DFT results

[DFT (PBE)] Fe3CoPt3Ni5 [Pmmm], sheared by +2.25% between the [001] and [100] axes: total magnetic moment per atom = 1.25 μB per atom
[DFT (PBE)] TiVO4 [Cmmm], -2.4% biaxial (100) strain at constant perpendicular cell length: total magnetic moment per atom = 0.17 μB per atom
[DFT (PBEsol)] low-temperature 2H-barium manganite, uniaxial strain ∥ [0001]: +0.5%: total magnetic moment per atom = 0.60 μB per atom
[DFT (PBEsol)] Fe2Co3Ni3 [P4mm], uniaxial [110] strain of -2.25%, laterally clamped: total magnetic moment per atom = 1.44 μB per atom
[PBEsol+U] copper cobalt tin sulfide [Fmm2]: total magnetic moment per atom = 0.00 μB per atom
[DFT (r2SCAN)] TiV2RuO6 [R3]: total magnetic moment per atom = 0.40 μB per atom
[DFT (PBE)] B2 HfCo (remark: not the ground state; doubtful): total magnetic moment per atom = 0.30 μB per atom
[DFT (PBE)] AlB2-type chromium diboride: total magnetic moment per atom = 0.44 μB per atom
[DFT (PBEsol)] Li2MgMnPd4 [R-3m], biaxial ε_∥ = -2.4%, (0001) plane: total magnetic moment per atom = 0.55 μB per atom
[DFT (PBE)] MnFe2Ni3 [P4/mmm], biaxial ε_∥ = -0.5%, (001) plane: total magnetic moment per atom = 1.45 μB per atom
[DFT (LDA)] Co3Pd3Sn2 [R3m]: total magnetic moment per atom = 0.45 μB per atom
[DFT (r2SCAN)] BaV2B2O7 [Cmcm]: total magnetic moment per atom = 0.00 μB per atom
[DFT (PBEsol)] RhCoIr2 [C2/m] (remark: not the ground state): total magnetic moment per atom = 0.46 μB per atom
[DFT (PBEsol)] iron digermanide [Fmmm], sheared by +4.5% between the [100] and [001] axes: total magnetic moment per atom = 0.00 μB per atom
[DFT (PBEsol)] manganese gallium nitride [P4/mmm], biaxial ε_∥ = +1.5%, (001) plane (remark: not the ground state): total magnetic moment per atom = 0.00 μB per atom
[DFT (r2SCAN)] CaMn2PAs [P3m1], under an applied pressure of 4 GPa: total magnetic moment per atom = 0.00 μB per atom
[DFT (r2SCAN)] MnCoPt3Ni3 [P-4m2], biaxial ε_∥ = -0.75%, (001) plane: total magnetic moment per atom = 0.18 μB per atom
[PBE+U] Sr2GdAs2P4 [P21/c]: total magnetic moment per atom = 0.84 μB per atom
[DFT (PBEsol)] FeNi [R-3m]: total magnetic moment per atom = 1.54 μB per atom; vs experiment: Fe0.5Ni0.5 (alloy, Fm-3m): saturation moment per atom 1.65 μB (magnetisation)
[DFT (PBE)] Cr5AgGa3 [P63/mcm]: total magnetic moment per atom = 0.64 μB per atom
[DFT (r2SCAN)] CsNa3Mn2F12 [P-4m2]: total magnetic moment per atom = 0.33 μB per atom
[PBE+U] EuNi9Ge4 [I4/mcm]: total magnetic moment per atom = 0.50 μB per atom
[DFT (LDA)] LaMn2Ge2 [I4/mmm]: total magnetic moment per atom = 0.71 μB per atom; vs experiment: saturation moment per atom 0.6 μB (ThCr2Si2 type, powder, 4.2 K, at 20 kOe, Faraday method)
[DFT (r2SCAN)] LaBiCr2O6 [R3], at 5 GPa: total magnetic moment per atom = 0.00 μB per atom